First-principles data

Formula  Symmetry  Case  Method  Result  lab value
PbGa2S4  Cccm  -  r2SCAN  density 4.78 g/cm^3; E_compound − E_competing phases 17 meV/atom; crystal binding energy relative to isolated atoms 3.70 eV per atom  PbGa2S4 (orthorhombic, Fddd): density 4.94 g/cm³ (X-ray density, X-ray diffraction)
YMg2In  P4/mmm  -  phonons alone in r²SCAN, at 300 K  electron mean free path λ at 300 K (r2SCAN) 10.1 nm  -
YCoIn5  P4/mmm  -  r2SCAN  spin polarization of the current (negative for minority spin) 0.0 %  -
Hg2SeS  P-4m2  -  a constant relaxation time in r²SCAN with spin-orbit coupling  thermopower of the undoped material at 300 K -50 uV/K; p-type Seebeck coefficient S (CRTA, p = 10²⁰ cm⁻³, T = 300 K) 158 uV/K  -
CsCdF3 (cesium cadmium fluoride)  P63/mmc  -  r2SCAN  formation energy per atom -2.56 eV per atom  -
hexagonal lanthanum oxide  -  -  r2SCAN  calculated E_g 4.23 eV  band gap 5.4 eV (single crystal, optical absorption edge)
MgPd2Tl  Fm-3m  -  r²SCAN, for the best-conducting or the mean polarisation  lowest plasmon energy for the most conductive or the average polarisation 10.62 eV  -
Ca2GaSiC6  P-6m2  -  r2SCAN  net spin moment 0.00 μ_B/atom  -
SiO2  I-42d  -  r²SCAN+rVV10  calculated E_g 6.57 eV  SiO2 (phase not stated): band gap 8.95 eV
ScAlBr6  R3  -  HSE06  calculated E_g 4.18 eV  -
SrPd2H2  I-4m2  -  PBEsol  formation energy per atom -0.45 eV per atom  -
Ca2SBr2  P-3m1  -  r²SCAN+rVV10  electron density-of-states effective mass 1.66 m_e; electron effective mass in the lightest direction 0.55 m_e; heaviest principal electron mass 1.22 m_e; vertical energy gap from the conduction band edge to the next band up 2.01 eV; m*_DOS,h 1.43 m_e; smallest principal effective mass of holes 0.67 m_e  -
CsLa(SO4)2 (cesium lanthanum sulfate)  P21/c  -  r2SCAN  low-frequency dielectric constant 7.8  -
ZnV2O6 (zinc metavanadate)  Amm2  -  r2SCAN  net spin moment 0.00 μ_B/atom  -
Co2(CN2)3  R-3c  compare: elements  LDA  V_LDA 9.14 Å3/atom; E_f (LDA) 0.018 eV per atom  -
m-lithium manganese(III) oxide  -  -  derived from harmonic phonons (r²SCAN+U, with PBEsol+U's Born charges)  r2SCAN+U lattice heat capacity per unit volume at 298 K in the harmonic approximation 3.44 MJ/(m³·K)  -
LuBiTe  P4/nmm  -  r²SCAN+rVV10  net spin moment 0.00 μ_B/atom  -
KNaB2O4  R32  -  PBEsol  V/N 12.7 Å3/atom  -
SrSnGe  Cmcm  -  r2SCAN  spectral width of the hyperbolic region 1.11 eV; chroma in the L*a*b* color space 9; L* colour parameter 76; CIELAB a* -2; colour coordinate b* 9; minimum plasma energy over polarizations 1.61 eV  -
K3VO4 (potassium orthovanadate)  I-42m  -  r2SCAN  ion-clamped dielectric constant 2.48; frequency of the lowest Γ-point optical mode 58 cm^-1; maximum phonon frequency ω_max at Γ (with NAC) 862 cm^-1  -
ThRhH6  R-3m  -  r2SCAN  net spin moment 0.00 μ_B/atom  -
Re4OsAl4  I4/mmm  -  r2SCAN  formation energy per atom -0.35 eV per atom  -
Pd2PtH2  Imm2  -  r2SCAN  formation energy per atom -0.06 eV per atom  -
ZrPtGe  Pnma  -  r²SCAN+D4  net spin moment 0.00 μ_B/atom  -
InBi3  Im-3m  -  r2SCAN  V/N 32.7 Å3/atom  -
LiYTl2  Fm-3m  -  r2SCAN  formation energy per atom -0.39 eV per atom  -
Rb2Se3  Cmc21  -  r2SCAN  V/N 34.5 Å3/atom  volume 34.02 Å³/atom (diffraction)
CaTe2Br  C2  -  r²SCAN+rVV10  calculated E_g 1.24 eV  -
HgAl2S4  I-4  -  HSE06  calculated E_g 3.21 eV  -
RbGaBr3  R-3  -  r²SCAN+rVV10  formation energy per atom -1.36 eV per atom  -
K6Li8Sb3  P-3m1  -  r2SCAN  net spin moment 0.00 μ_B/atom  -
LaAlO3  I4/mcm  -  r2SCAN  formation energy per atom -3.62 eV per atom  LaAlO3 (perovskite, R-3c): formation enthalpy -1801.6 kJ/mol (298 K)